First-principles data

compound  symmetry  case  theory  remark  result  experiment
Ag2HgSn  F-43m, #216  -  revPBE  -  density of states within about 0.2 eV of the Fermi level 0.411 states/eV per atom; mean Fermi velocity 10.23 10⁵ m/s  -
CuInS2  P3m1, #156  -  r2SCAN  doubtful: it includes the strain energy of another functional's geometry  formation energy -0.6 eV/atom  CuInS2 (I-42d): formation enthalpy -0.5744 eV/atom
Nb2AsP  Cm, #8  uniaxial ε_[100] = -4.5%, ε⊥ = 0  r2SCAN  -  density of states within about 0.4 eV of the Fermi level 0.221 states/eV per atom; energy relative to the unstrained cell 31.16 meV/atom; uniaxial stress, positive in tension -13.51 GPa  -
HfZrTiN3  Imm2  +1.6% uniaxial strain along [100]  PBEsol  -  calculated band gap 0.0 eV  -
Pt2Ag2AlAs  P4mm, #99  -0.5% (100) biaxial strain  PBEsol  -  lattice constant c 6.343 Å; density 11.64 g/cm³; mean distance to the nearest neighbour 2.545 Å; shortest distance from Pt to its first shell of neighbours 2.526 Å; longest distance from Pt to its first shell of neighbours 3.030 Å; strain normal to the (100) plane 0.812 %  -
GaAl2N3  Cm, #8  +2.4% (001) biaxial strain  PBE  -  lattice constant a 11.86 Å; lattice constant b 3.235 Å; lattice constant c 7.368 Å; density 4.039 g/cm³; mean distance to the nearest neighbour 1.927 Å; shortest distance from Ga to its first shell of neighbours 1.972 Å  -
InNbS4  P-6m2, #187  uniaxial ε_[11-20] = +3%, ε⊥ = 0  PBE+D3(BJ)  -  density of states within about 0.2 eV of the Fermi level 1.079 states/eV per atom; energy relative to the unstrained cell 5.457 meV/atom; uniaxial stress, positive in tension 2.917 GPa  -
hcp Al  P63/mmc, #194  -  PBEsol  -  lowest optical phonon at the zone centre (negative if imaginary) 140.8 cm⁻¹  -